| Crystal | Space group | System | Method | Remark | Cell volume per atom [A^3/atom] | measured |
|---|---|---|---|---|---|---|
| ordered Sc0.625Al0.375N | Pm | -2.4% biaxial strain parallel to (001) | PET-OMat-S (machine-learned potential) | - | 10.0 | - |
| ordered Ge0.5Si0.5O2 | I4_1md | -1% biaxial strain parallel to (001) | DFT-PBEsol | - | 8.5 | - |
| CoF4Mn | Cmm2 | -0.8% [010] uniaxial strain | DFT-PBE | - | 12.7 | - |
| Co2NiTa | Pmm2 | - | DFT-PBE | - | 12.6 | - |
| orthorhombic SiSe2 | Ibam | - | DFT (LDA) | doubtful: it relaxed to a cell whose proportions differ from the given one's by over 8% | 25.4 | volume 28.25 Å³/atom (diffraction) |
| antifluorite Mg2Sn | Fm-3m | - | PET-OMAD-S (machine-learned potential) | - | 25.5 | volume 25.80 Å³/atom (diffraction) |
| In2AsP | P3m1 | - | GFN1-xTB (tight binding) | - | 27.3 | - |
| NiIn2SnO6 | P-6m2 | +2.4% biaxial strain in the (0001) plane | PET-OMat-S (machine-learned potential) | - | 13.4 | - |
| rhombohedral graphite (carbon) | R-3m | +1.5% biaxial strain parallel to (0001) | GFN1-xTB (tight binding) | - | 8.8 | unstrained C (R-3m): volume 8.74 Å³/atom (diffraction) |
| orthorhombic zinc germanium nitride | - | +3% [010] uniaxial strain | DFT-PBE | - | 11.9 | unstrained ZnGeN2 (Pna21): volume 11.40 Å³/atom (diffraction) |
| Bi2O2Se | I4/mmm | +1.6% biaxial strain in the (001) plane | MACE-MPA-0 (machine-learned potential) | - | 19.4 | unstrained Bi2O2Se (I4/mmm): volume 18.49 Å³/atom (diffraction) |
| CCd4Cl4 | I4/mmm | - | DFT-PBEsol | - | 18.8 | - |
| Al2O3 (alumina) | R-3 | - | r2SCAN+D3(BJ) | - | 8.8 | Al2O3 (R-3c): volume 8.47 Å³/atom (diffraction) |
| SiC (silicon carbide) | P6_3/mmc | - | GFN1-xTB (tight binding) | - | 9.6 | SiC (R3m): volume 10.33 Å³/atom (diffraction) |
| ordered Ge0.4Sn0.6SSe | P3m1 | - | rev-vdW-DF2 | - | 23.2 | - |
| B1 sodium bromide | - | - | PBE+D3 | - | 26.5 | volume 26.65 Å³/atom (305 K, diffraction) |
| hexagonal niobium diboride | - | +1.2% biaxial strain parallel to (0001) | optB88-vdW | - | 9.5 | - |
| dhcp aluminum | - | +3% biaxial strain parallel to (0001) | DFT (r2SCAN) | - | 16.4 | unstrained Al (Fm-3m): volume 16.41 Å³/atom (diffraction) |
| monoclinic FeLi2O8S2 | - | - | PBE+U | - | 12.3 | - |
| Al2Hf2MnMo | Amm2 | -1% biaxial strain parallel to (010) | DFT-PBE | - | 16.6 | - |
| W3MoS8 | Imm2 | -4.5% uniaxial strain along [100] | GFN1-xTB (tight binding) | - | 16.6 | - |
| CrFe3O6 | R3 | -2% biaxial strain in the (0001) plane | DFT-PBE | - | 9.8 | - |
| Cd6Hg2MgZnTe10 | Pm | +1% biaxial strain in the (001) plane | PET-MAD-S 1.6 (machine-learned potential) | - | 34.8 | - |
| orthorhombic nickel germanide | Pnma | +1.6% [100] uniaxial strain | DFT-PBEsol | - | 13.2 | unstrained NiGe (Pnma): volume 13.40 Å³/atom (diffraction) |
| ordered Rb0.75Cs0.25Cl0.75I0.25 | Pm-3m | -1% [110] uniaxial strain | SevenNet-l3i5 (machine-learned potential) | - | 43.6 | - |
| KS4Cl | F-43m | at 4.5 GPa | PET-OMat-S (machine-learned potential) | - | 28.9 | - |
| face-centered cubic rhodium | - | P = 6 GPa | DFT (LDA) | - | 13.0 | Rh (Fm-3m) at ambient pressure: volume 13.75 Å³/atom (diffraction) |
| V2Cr2TlO10 | C2/m | - | PBE+U | - | 13.9 | - |
| FeB-type hafnium monosilicide | - | - | PET-MAD-S 1.6 (machine-learned potential) | - | 16.9 | volume 16.97 Å³/atom (diffraction) |
| Cu2MgS2 | P-4m2 | - | PET-OMAD-S (machine-learned potential) | - | 16.7 | - |
| FeSe (iron selenide) | Cmme | P = 1 GPa | DFT (LDA) | - | 17.2 | FeSe (P4/nmm) at ambient pressure: volume 19.65 Å³/atom (293 K, diffraction) |
| ordered Sn0.5Ge0.5AlO3 | R3 | -1.2% biaxial strain parallel to (0001) | MACE-MPA-0 (machine-learned potential) | - | 10.5 | - |